{"formula": "As4SnS8", "sg": "F-43m", "case": "at p = 4.5 GPa", "xc": "GGA-PBEsol", "onset of strong absorption (10 per μm) [eV]": 1.518, "reflectance at 589 nm [%]": 39.01, "refractive index at 589 nm": 4.262, "extinction coefficient at 589 nm": 0.514, "refractive index at 193 nm": 1.234, "extinction coefficient at 193 nm": 2.255}
{"formula": "CoNiAg2", "sg": "P-6m2", "xc": "r²SCAN", "bulk modulus [GPa]": 134}
{"formula": "Fe4Ga3Si", "sg": "Im-3m", "xc": "GGA-PBEsol", "net moment [μB/atom]": 0.2}
{"formula": "NiZn2In", "sg": "P6_3/mmc", "xc": "PET-OMat-S (machine-learned potential)", "remark": "without LO-TO splitting", "top optical phonon [cm-1]": 223}
{"formula": "CS14", "sg": "R-3m", "case": "at p = 1.5 GPa", "xc": "LDA", "hole mass (harmonic mean over directions) [m_e]": 1.512}
{"formula": "PdNiCuSn", "sg": "Pmmm", "xc": "optB86b-vdW", "lowest optical phonon at the zone centre (negative if imaginary) [cm⁻¹]": 107.0}
{"formula": "SrMnAs", "sg": "P4/nmm", "case": "at p = 4.5 GPa", "xc": "r²SCAN", "remark": "doubtful: the cell isn't fully relaxed", "density of states within about 0.2 eV of the Fermi level [states/eV per atom]": 0.779, "spin polarisation near the Fermi level [%]": 24.64, "largest spin moment on one atom [μB]": 3.137}
{"formula": "TiAgSi2", "sg": "P4/nmm", "case": "at the lattice parameters of HfAgSi2", "xc": "GGA-PBEsol", "density of states within about 0.2 eV of the Fermi level [states/eV per atom]": 0.522}
{"formula": "Mg2LaAu2Ga2", "sg": "R-3m", "xc": "HSE06", "density of states within about 0.2 eV of the Fermi level [states/eV per atom]": 0.532}
{"formula": "RaPbCl6", "sg": "R-3", "xc": "PET-MAD-S 1.6 (machine-learned potential)", "elastic constant C44 [GPa]": 10.66, "Poisson's ratio (Hill average)": 0.291, "longitudinal speed of sound in a polycrystal [km/s]": 2.622, "transverse speed of sound in a polycrystal [km/s]": 1.424, "elastic Debye temperature [K]": 154.2}
{"formula": "NbNi3", "sg": "Pmmn", "case": "-1% uniaxial strain along [100]", "xc": "SG4", "calculated band gap [eV]": 0.0}
{"formula": "Ru2PtNiAl4", "sg": "P4mm", "xc": "HSE06", "calculated band gap [eV]": 0.0}
{"formula": "Fe2CoNi", "sg": "P4/mmm", "case": "(110) in-plane biaxial strain of -4.5%", "xc": "r²SCAN", "net moment [μB/atom]": 2.0}
{"formula": "carbon dioxide", "sg": "C222_1", "xc": "GGA-PBEsol", "volume [Å³/atom]": 8, "measured": "CO2 (Pa-3): volume = 14.82 Å³/atom (150 K, diffraction)"}
{"formula": "CuGeSe2", "sg": "R-3m", "xc": "GGA-PBEsol", "volume [Å³/atom]": 18}
{"formula": "ordered Cd0.5Zn0.5Te", "sg": "Aem2", "xc": "DD-RSH-CAM", "calculated band gap [eV]": 1.9}